Calculated properties

orthorhombic ordered Cd0.5Zn0.5Te (#25), (001)-plane biaxial strain: -1% | r²SCAN | V/N: 31.5 Å³/atom
SrCaMo2O8 (I-4) | SG4 | V/N: 13.7 Å³/atom
BaPtCdSn2 (Imm2) | r²SCAN | V/N: 26.9 Å³/atom
tetragonal Sc4Ta4Sn3Ge (#107) | r2SCAN+SOC | V/N: 20.8 Å³/atom
tetragonal PbSiS4 (#82) | r²SCAN | V/N: 26.6 Å³/atom
monoclinic K2ThSnSeS3 (#6) | r²SCAN | V/N: 29.0 Å³/atom
BaGa2Ge2 (I4/mmm) | mBEEF | V/N: 23.4 Å³/atom
monoclinic Ru3Zn2Ge (#10) | r2SCAN+SOC | V/N: 13.4 Å³/atom
rhombohedral RbZn2BO3Cl2 (#155) | r2SCAN+D4 | V/N: 21.5 Å³/atom
monoclinic CuTaO3 (#12) | HSE06 | V/N: 14.1 Å³/atom
MnCoNi4 (Pmm2), at 5 GPa | r²SCAN | V/N: 10.8 Å³/atom
tetragonal Ba2CoAgC (#123), P = 1.5 GPa | GGA-PBEsol | V/N: 23.3 Å³/atom
PdAu2Sn4 (R-3m) | PET-MAD-S 1.6 (machine-learned potential) | V/N: 23.1 Å³/atom
Cu2GeS2Se (Imm2) | PET-OMAD-S (machine-learned potential) | V/N: 18.9 Å³/atom
InGa4P3As2 (R3m) | HSE06 | V/N: 22.4 Å³/atom
tetragonal AgV2Ga4 (#139) | PET-OMAD-S (machine-learned potential) | V/N: 15.3 Å³/atom
orthorhombic TaMo5 (#65) | HSE06 | V/N: 15.8 Å³/atom
trigonal In2GaTe2Se (#164), (11-20)-plane biaxial strain: +3% | r²SCAN | V/N: 27.8 Å³/atom
cubic Cs2LiBiBr6 (#225) | r²SCAN | V/N: 35.0 Å³/atom
tetragonal Mg2CdZnO4 (#121), (001)-plane biaxial strain: +2.4% | rev-vdW-DF2 | V/N: 13.1 Å³/atom
FeB-type TiSi | GGA-PBEsol | V/N: 14.5 Å³/atom
monoclinic La4SeS3Cl4 (#6) | HISS+SOC | V/N: 24.1 Å³/atom
monoclinic InSbS4 (#10) | rVV10 | V/N: 23.4 Å³/atom
monoclinic CsTlK2I4 (#10) | GGA-PBEsol | V/N: 45.5 Å³/atom
cubic ZrCu3S4 (#215) | GGA-PBEsol | V/N: 20.4 Å³/atom
LiPt2Au9 (P-3m1) | HISS | V/N: 16.8 Å³/atom
antifluorite K2S | vdW-DF-C09 | V/N: 32.8 Å³/atom [experiment: volume 33.65 Å³/atom (diffraction)]
RhPt2Zn (P4/mmm) | HSE06 | V/N: 14.3 Å³/atom
orthorhombic LiC (#71) | MS1 | V/N: 11.5 Å³/atom [experiment: volume 11.99 Å³/atom (diffraction)]
orthorhombic ordered Cd0.25Zn0.75Te (#25) | Stillinger-Weber (force field) | V/N: 29.7 Å³/atom
rhombohedral ordered Cd0.75Hg0.25Te (#160), +2.25% [1-100] uniaxial strain | HSE06 | V/N: 35.6 Å³/atom
tetragonal ordered SrS0.25Se0.75 (#123) | SevenNet-l3i5 (machine-learned potential) | V/N: 30.4 Å³/atom